DFT results

With PBE, we obtain for nickel monosilicide (NiSi) (space group Fm$\bar{3}$m) an average volume per atom of 13.3 Å3/atom. Measurements on NiSi (Pnma) find a volume of 12.15 Å³/atom (diffraction).

With r2SCAN+rVV10, we obtain for BaPb$_2$Sn$_3$O$_9$ (space group P4/mmm) (uniaxial [110] strain of +4.5%, laterally clamped) an average electron effective mass of 0.23 m_0.

Calculations on yttrium nickel borocarbide (YNi$_2$B$_2$C) (space group I4/mmm) with PBE (remark: doubtful: it includes the strain energy of another functional's geometry) yield a formation energy of -0.52 eV atom⁻¹.

With PBE, we obtain for Al$_3$As$_2$Sb (space group P3m1) a lowest optical phonon frequency at Γ (imaginary shown as negative) of 53.35 cm^-1.

Calculations on Li$_2$PdSe$_2$ (space group Immm) with r²SCAN yield a lowest optical phonon frequency at Γ (imaginary shown as negative) of 31.22 cm^-1.

With LDA, we obtain for TaMoS$_3$Se (space group P3m1) an electronic density of states near the Fermi level (within about 0.2 eV) of 0.414 states/eV per atom.

Calculations on MnFeCo$_6$ (space group P4/mmm) with MEAM (force field) (remark: without LO-TO splitting) yield a highest-frequency Γ mode without LO–TO splitting of 274 cm^-1.

Calculations on TaNb$_3$CP$_3$ (space group R3m) with PBE yield a mass per unit volume of 7.793 g/cm3, an average nearest-neighbor distance of 2.416 Å, a unit-cell parameter a of 3.358 Å, a c lattice constant of 36.97 Å and a ⟨d$_{NN}$⟩ (P site, 6-fold coordination) of 2.568 Å.

Calculations on CsRb (space group P4/mmm) with PBE (remark: doubtful) yield a unit-cell parameter a of 5.677 Å, a c lattice constant of 6.319 Å and a maximum first-shell bond length around cesium of 6.319 Å.

Calculations on In$_4$Al$_2$As$_5$Sb (space group P1) with r²SCAN yield a formation energy of -0.39 eV atom⁻¹.

Calculations on GaIn$_3$O$_6$ (space group Cm) with PBE yield a unit-cell parameter a of 11.63 Å, a cell length b of 3.299 Å, a c lattice constant of 7.183 Å, a mass per unit volume of 6.383 g/cm3, an average nearest-neighbor distance of 2.033 Å and a cell angle beta (conventional cell) of 105.6 degrees.

Calculations on titanium aluminium carbide 312 MAX phase with WC yield an average volume per atom of 12.6 Å3/atom.